HSE06 hybrid DFT predicts that a substitutional Cs impurity at the Ba site (Cs_Ba) in barium tungsten oxide (Ba3W2O9) (R-3c) (1 out of 6) has a theoretical largest eigenvalue gap in the neighborhood of the Fermi level of 3.126 eV, a theoretical electronic gap between occupied and empty levels of 2.133 eV, a total magnetization of the cell of 1 μB and a maximum atom-resolved spin moment of 0.793 μB. As measured, InGaZnO4 (R-3m) has a band gap of 3.27 eV (powder, optical gap). HSE06 hybrid DFT gives InGaZnO4 (R3m) a theoretical largest eigenvalue gap in the neighborhood of the Fermi level of 3.009 eV and a theoretical electronic gap between occupied and empty levels of 3.009 eV. HSE06 hybrid DFT gives gallium aluminum nitride (GaAl4N5) (Cm) a theoretical largest eigenvalue gap in the neighborhood of the Fermi level of 4.474 eV and a theoretical electronic gap between occupied and empty levels of 4.474 eV. HISS gives a neutral He interstitial defect (He_i) in lutetium bismuth oxide (LuBiO4) (C2/c) (cell size N_atoms = 24) a theoretical largest eigenvalue gap in the neighborhood of the Fermi level of 3.311 eV and a theoretical electronic gap between occupied and empty levels of 3.119 eV. DFT (PBEsol) gives Cd substituting for Bi in Bi2Pt2O7 (Fd-3m) (1 in 8) a theoretical largest eigenvalue gap in the neighborhood of the Fermi level of 0.677 eV and a theoretical electronic gap between occupied and empty levels of 0.000 eV. When Mg0.5Zn0.5O (alloy) is measured, the band gap is 4.5 eV (film, metastable solid solution). r2SCAN meta-GGA predicts that the neutral O vacancy (V_O) (next to 1 Mg and 3 Zn) in magnesium zinc oxide (MgZnO2) (P6_3mc) (cell size N_atoms = 32) has a theoretical largest eigenvalue gap in the neighborhood of the Fermi level of 1.834 eV and a theoretical electronic gap between occupied and empty levels of 1.834 eV. In experiments on undoped PbSnS2 (Pnma), the optical gap is 1.05 eV. HSE06 hybrid DFT gives a substitutional Au impurity at the Pb site (Au_Pb) in lead tin sulfide (PbSnS2) (P3m1) (1 out of 9) a theoretical largest eigenvalue gap in the neighborhood of the Fermi level of 0.322 eV and a theoretical electronic gap between occupied and empty levels of 0.000 eV. PBE0 predicts that a substitutional Se impurity at the Te site (Se_Te) in ScSbTe (I4/mmm) (1 out of 10) (remark: doubtful) has a theoretical largest eigenvalue gap in the neighborhood of the Fermi level of 0.448 eV and a theoretical electronic gap between occupied and empty levels of 0.448 eV. r2SCAN+SOC predicts that a neutral Cd-on-Zn antisite defect (Cd_Zn) in magnesium cadmium zinc oxide (MgCdZn2O4) (Cmmm) (cell size N_atoms = 32) has a theoretical largest eigenvalue gap in the neighborhood of the Fermi level of 1.471 eV and a theoretical electronic gap between occupied and empty levels of 1.471 eV. HSEsol gives a substitutional Ag impurity at the Mg site (Ag_Mg) (site 2 of 6) in magnesium zinc oxide (Mg3ZnO4) (R3m) (5.56% Ag doping) a theoretical largest eigenvalue gap in the neighborhood of the Fermi level of 2.316 eV, a theoretical electronic gap between occupied and empty levels of 1.456 eV, a total magnetization of the cell of 1 μB and a maximum atom-resolved spin moment of 0.408 μB. r2SCAN meta-GGA gives AuSbS2 (P-1) a theoretical largest eigenvalue gap in the neighborhood of the Fermi level of 0.781 eV and a theoretical electronic gap between occupied and empty levels of 0.781 eV. DD-RSH-CAM gives a substitutional P impurity at the As site (P_As) in potassium sodium indium arsenide (K2NaInAs2) (C2/c) (1 out of 8) a theoretical largest eigenvalue gap in the neighborhood of the Fermi level of 1.629 eV and a theoretical electronic gap between occupied and empty levels of 1.629 eV. r2SCAN meta-GGA gives a substitutional Ti impurity at the Al site (Ti_Al) (site 6 of 6) in Al6As5Sb (P3m1) (1 out of 24) a theoretical largest eigenvalue gap in the neighborhood of the Fermi level of 0.431 eV and a theoretical electronic gap between occupied and empty levels of 0.000 eV. HLE17 gives P2S5 (C2/c) a theoretical largest eigenvalue gap in the neighborhood of the Fermi level of 2.047 eV and a theoretical electronic gap between occupied and empty levels of 2.047 eV. optB88-vdW gives Ta substituting for Ti in K2Ag2TiS4 (C222) (1 in 4) a theoretical largest eigenvalue gap in the neighborhood of the Fermi level of 1.691 eV and a theoretical electronic gap between occupied and empty levels of 0.000 eV. Experimentally, ScCuO2 (R-3m) has an optical gap of 3.88 eV (3-layer polytype, powder, UV-vis absorption spectra). DD-r2SCANH predicts that delafossite ScCuO2 (R-3m) has a theoretical largest eigenvalue gap in the neighborhood of the Fermi level of 3.958 eV and a theoretical electronic gap between occupied and empty levels of 3.958 eV. PBE0 predicts that gamma-Ba4Ta2O9 (P6_3/m) has a theoretical largest eigenvalue gap in the neighborhood of the Fermi level of 6.342 eV and a theoretical electronic gap between occupied and empty levels of 6.342 eV. In the lab, undoped ZnS (2H, P63mc) shows a band gap of 3.91 eV (2 K, gap at Gamma). DD-RSH-CAM predicts that a substitutional Si impurity at the Zn site (Si_Zn) in wurtzite ZnS (P6_3mc) (1 out of 18) has a theoretical largest eigenvalue gap in the neighborhood of the Fermi level of 2.308 eV and a theoretical electronic gap between occupied and empty levels of 2.308 eV. DFT (PBEsol) predicts that intermetallic Rb3K2AuBi2 (R-3m) has a theoretical largest eigenvalue gap in the neighborhood of the Fermi level of 0.361 eV and a theoretical electronic gap between occupied and empty levels of 0.361 eV. DSH predicts that the neutral Al vacancy (V_Al) (site 1 of 3) in indium gallium aluminum phosphide (In4GaAl3P8) (Pm) (cell size N_atoms = 32) (remark: doubtful) has a theoretical largest eigenvalue gap in the neighborhood of the Fermi level of 0.707 eV, a total magnetization of the cell of 0.500 μB and a maximum atom-resolved spin moment of 0.297 μB. evGW0@r2SCAN predicts that CuZn2AlS4 (I-42m) has a theoretical largest eigenvalue gap in the neighborhood of the Fermi level of 2.893 eV and a theoretical electronic gap between occupied and empty levels of 2.893 eV. RS-DDH gives a substitutional Hg impurity at the Zn site (Hg_Zn) in francium zinc arsenide (FrZnAs) (P6_3/mmc) (1 out of 8) a theoretical largest eigenvalue gap in the neighborhood of the Fermi level of 0.394 eV and a theoretical electronic gap between occupied and empty levels of 0.394 eV. HSE06 hybrid DFT gives SnSi5N8 (Pm) a theoretical largest eigenvalue gap in the neighborhood of the Fermi level of 4.549 eV and a theoretical electronic gap between occupied and empty levels of 4.549 eV. In experiments on undoped ZnTe (F-43m), the band gap is 2.26 eV (bulk). r2SCAN0 gives a substitutional Hg impurity at the Zn site (Hg_Zn) in zinc telluride (ZnTe) (P6_422) (1 out of 12) a theoretical largest eigenvalue gap in the neighborhood of the Fermi level of 2.088 eV and a theoretical electronic gap between occupied and empty levels of 2.088 eV. DFT (PBEsol) gives Cs2LiCoC6N6 (Fm-3m) a theoretical largest eigenvalue gap in the neighborhood of the Fermi level of 4.418 eV and a theoretical electronic gap between occupied and empty levels of 4.418 eV. Experimentally, MgGeO3 (Pbca) has an optical gap of 5.68 eV (polycrystal, 295 K, diffuse reflectance). GW (G0W0@HSE06) gives ilmenite-type MgGeO3 (R-3) a theoretical largest eigenvalue gap in the neighborhood of the Fermi level of 7.206 eV and a theoretical electronic gap between occupied and empty levels of 7.206 eV. DFT (PBEsol) gives a neutral Ag-on-S antisite defect (Ag_S) (site 4 of 4) in silver sulfide (AgS2) (Cc) (cell size N_atoms = 36) a theoretical largest eigenvalue gap in the neighborhood of the Fermi level of 0.844 eV and a theoretical electronic gap between occupied and empty levels of 0.000 eV. Measurements on undoped Sr2MgSi2O7 (P-421m) find an optical gap of 7.29 eV (powder, 10 K, host exciton peak in synchrotron VUV excitation spectrum). HSE06 hybrid DFT predicts that a substitutional Lu impurity at the Sr site (Lu_Sr) in melilite-type Sr2MgSi2O7 (1 out of 8) has a theoretical largest eigenvalue gap in the neighborhood of the Fermi level of 5.989 eV and a theoretical electronic gap between occupied and empty levels of 0.000 eV. Measurements on Cu2GeSe3 (Imm2) find a band gap of 0.8 eV (thermal gap). HSE12 gives Cu2GeSe3 (Cmc2_1) a theoretical largest eigenvalue gap in the neighborhood of the Fermi level of 1.119 eV and a theoretical electronic gap between occupied and empty levels of 1.119 eV. r2SCAN+D3(BJ) predicts that lanthanum tungsten oxide (La2W2O9) (P-1) has a theoretical largest eigenvalue gap in the neighborhood of the Fermi level of 3.456 eV and a theoretical electronic gap between occupied and empty levels of 3.456 eV. r2SCAN+rVV10 predicts that a two-dimensional structure of Pt4S3Se5 has a theoretical largest eigenvalue gap in the neighborhood of the Fermi level of 1.664 eV and a theoretical electronic gap between occupied and empty levels of 1.664 eV. When MgO2 (Pa-3) is measured, the optical gap is 4.41 eV (nanostructure, UV-Vis absorption). DD-RSH-CAM gives magnesium oxide (MgO2) (Pa-3) a theoretical largest eigenvalue gap in the neighborhood of the Fermi level of 9.226 eV and a theoretical electronic gap between occupied and empty levels of 9.226 eV.